| Compound | Space group | Case | experiment | Theory | Remark | Result |
|---|---|---|---|---|---|---|
| pyrite-type N2Pt | - | Ru substitutional on Pt (RuPt), substitution level 1/8 | - | SCAN | doubtful: it includes the strain energy of another functional's geometry | ΔE_sub 1.22 eV |
| Nb4RhTi4 | I4/mmm | Ta substitutional on Nb (TaNb), substitution level 1/12 | - | rev-vdW-DF2 | doubtful: it includes the strain energy of another functional's geometry | ΔE_sub 0.08 eV |
| Al5NbRh4(110) | P4/mmm | 8.3 Å thick film | - | PET-MAD-S 1.6 (machine-learned potential) | - | surface energy 2.02 J/m^2 |
| Au8Pd2Y | - | (100) slab, ca. 7 Å thick, in the ordered crystal's own setting, outermost Au sites occupied by Li | - | HSE06 | doubtful | density of states within about 0.2 eV of the Fermi energy 0.327 states/eV per atom |
| C5Ta2WZr2 | C2/m | neutral Zr-site vacancy (VZr), supercell of 30 atoms | - | r2SCAN | - | density of states within about 0.4 eV of the Fermi energy 0.252 states/eV per atom |
| Cd2Cu2MgPtY3 | Amm2 | - | - | PBEsol | - | average volume per atom 20.6 Å³ per atom |
| CdGa4P4S | Cm | - | - | r2SCAN | - | average volume per atom 21.1 Å³ per atom |
| Se4Ti3(010) | C2/m | 6.9 Å thick film | bulk Se4Ti3 (C2/m): band gap = 0 eV (metallic, no gap) | HSE06 | - | computed bandgap energy 0.00 eV |
| Hg4MgSTe4 | Imm2 | neutral S-site vacancy (VS), 50-atom cell, chemical potentials of the pure elements | - | HSE06 | doubtful: it includes the strain energy of another functional's geometry | defect formation enthalpy ΔH_f 1.74 eV |
| HfTa2Al2 | P4/mbm | (100) surface, 10.7 Å film | - | BLYP | - | density of states within about 0.2 eV of the Fermi energy 0.974 states/eV per atom |
| SrSnSeTe | Pmm2 | Ag substituting for Sr, 1 in 8 | - | PBEsol | - | ΔE_sub 4.01 eV |
| AlAs4B3(11-20) | R3m | 8.7 Å thick film | - | LDA | - | EA 4.86 eV |
| Pb2S2SnTe(10-10) | P-3m1 | 11.1 Å thick film | - | HSE06 | doubtful: the cell's symmetry or starting geometry may have kept it from a lower structure | surface energy 0.22 J/m^2 |
| AuNi2Sb2Sn2(10-11) | R-3m | 11.0 Å thick film | - | r2SCAN | - | WF 4.42 eV |
| Mg2Pt3Ta(110) | P4/mmm | 8.1 Å thick film | - | LDA | doubtful: it includes the strain energy of another functional's geometry | surface energy 2.12 J/m^2 |
| MgCd2SSe2 | Cmc21 | - | - | PBEsol | - | computed largest energy gap near the Fermi level 1.367 eV; computed ε(lowest unoccupied) − ε(highest occupied) 1.367 eV |